Crystal & Space group & Case & Functional & Remark & Volume [Å³/atom] & experiment \\
\hline
AgLiCdSiS4 & I-4 & - & BLYP & - & 23.3 & - \\
Mo3Ti2Se7Te3 & P3m1 & - & rev-vdW-DF2 & - & 22.2 & - \\
Ta7W intermetallic & Cmmm & uniaxial strain ∥ [100]: +1% & DFT (r2SCAN) & - & 17.8 & - \\
Hf5RhRu4 intermetallic & P4/mmm & -2% biaxial strain parallel to (001) & PET-OMat-S (machine-learned potential) & - & 16.7 & - \\
BaCu2Bi4 intermetallic & Cmmm & +0.8% biaxial strain parallel to (010) & rev-vdW-DF2 & - & 28.4 & - \\
silver thallium zirconium sulfide (Ag3TlZrS4) & P-43m & - & DFT (PBEsol) & - & 26.0 & - \\
AgCuAu3Sn3 intermetallic & P3m1 & +1.5% biaxial strain parallel to (10-10) & DFT (r2SCAN) & - & 21.3 & - \\
Hg7Se5Te2 & R3m & - & Stillinger-Weber (force field) & - & 29.7 & - \\
laitakarite (Bi4Se3) & R-3m & +2.4% uniaxial strain along [11-20] & GFN1-xTB (tight binding) & - & 27.6 & unstrained Bi4Se3 (R-3m): volume 30.08 Å³/atom (diffraction) \\
ordered Mg0.25Hg0.75S0.625Se0.375 & P3m1 & - & PET-OMat-S+D3(BJ) (machine-learned potential) & - & 26.3 & - \\
ordered Ta0.5Nb0.5W3 & P4/mmm & +1% biaxial strain parallel to (001) & DFT (PBEsol) & - & 16.2 & - \\
niobium dioxide & Fm-3m & - & DFT (PBEsol) & - & 10.1 & NbO2 (I41/a): volume 11.68 Å³/atom (diffraction) \\
Mn2Fe2PtNi3 intermetallic & I4mm & - & DFT (r2SCAN) & doubtful: it relaxed to a cell whose proportions differ from the given one's by over 8% & 12.5 & - \\
CoNi4Al5 intermetallic & P3m1 & at 2 GPa & EAM (force field) & - & 12.4 & - \\
thiospinel nickel cobalt sulfide & - & -1% biaxial strain parallel to (001) & DFT (PBEsol) & - & 13.7 & - \\
copper(I) tetracyanoborate & P-43m & +2% biaxial strain parallel to (110) & DFT (PBEsol) & - & 15.6 & - \\
rubidium aluminum phosphide (RbAlP) & C2/m & uniaxial strain ∥ [010]: -0.8% & PET-OMAD-S (machine-learned potential) & - & 25.0 & - \\
V8CrTa intermetallic & C2/m & - & DFT (r2SCAN) & - & 13.5 & - \\
InAlSe2 & C2/c & - & DFT (r2SCAN) & - & 27.3 & - \\
Bi2SSe2 & C2/m & at 0.5 GPa & r²SCAN+D3(BJ) & - & 28.5 & - \\
W3MoSe4Te4 & Pm & +3% biaxial strain in the (001) plane & rev-vdW-DF2 & - & 24.5 & - \\
gallium aluminum indium nitride (Ga4AlInN6) & Cmmm & - & rev-vdW-DF2 & - & 10.2 & - \\
Pb2CdSn2S5 & R-3m & -0.5% biaxial strain in the (0001) plane & hybrid DFT (HSE06) & - & 24.3 & - \\
Ag3GeS4 & Pmn2_1 & uniaxial strain ∥ [001]: -1% & DFT (PBEsol) & - & 21.5 & - \\
HfV5 intermetallic & Cmmm & - & MACE-MPA-0 (machine-learned potential) & - & 14.9 & - \\
Cd2Zn4SeTe5 & P3m1 & - & DFT (LDA) & - & 28.1 & - \\
yttrium gallium lead silicide (YGaPbSi) & P4/mmm & - & HISS+SOC & - & 21.8 & - \\
zirconium tungsten titanium carbide (Zr2W3TiC6) & P4mm & -1% biaxial strain parallel to (100) & DFT (r2SCAN) & - & 11.0 & - \\
Mg4IrAuIn2 & P-6m2 & - & DFT (PBEsol) & - & 19.8 & - \\
platinum germanide (PtGe4) & P3_121 & - & SevenNet-0 (machine-learned potential) & - & 18.6 & - \\
ordered AgAlSTe0.5Se0.5 & P1 & P1 chemical order, 50% hetero-pairs & PET-OMat-S (machine-learned potential) & - & 24.7 & - \\
ordered Al0.25Ga0.75As0.25Sb0.75 & P3m1 & +2% biaxial strain parallel to (0001) & DFT (r2SCAN) & - & 28.4 & - \\